DFT results

We ran PET-OMAD-S (machine-learned potential) on AlIn2N4Sc in P2/m ((001) in-plane biaxial strain of -2%) and found that its mean atomic volume is 10.9 Å3/atom. When coloradoite (mercury telluride) is calculated with revPBE+D3(BJ), the mean atomic volume is 34.8 Å3/atom. Experimentally, HgTe (F-43m) has a volume of 33.85 Å³/atom (diffraction). We ran GFN1-xTB (tight binding) on Al2As3Ga2Sb in Cm ((010) in-plane biaxial strain of +1.5%) and found that its mean atomic volume is 24.3 Å3/atom. We ran PET-OMat-S (machine-learned potential) on MoN2Zr in P-6 and found that its mean atomic volume is 11.8 Å3/atom. We ran SevenNet-l3i5 (machine-learned potential) on Al5Co2Cu3 in P4/mmm and found that its mean atomic volume is 12.8 Å3/atom. When Nb (niobium) in Im-3m (at p = 8 GPa) is calculated with MACE-MPA-0 (machine-learned potential), the mean atomic volume is 17.5 Å3/atom. When Nb (Im-3m) at ambient pressure is measured, the volume is 18.07 Å³/atom (diffraction). We ran r²SCAN on W2MoGeSi5 in Cm and found that its mean atomic volume is 13.7 Å3/atom. When Sr2ZrTiO6 in P4/mcc is calculated with SevenNet-0 (machine-learned potential), the mean atomic volume is 13.3 Å3/atom.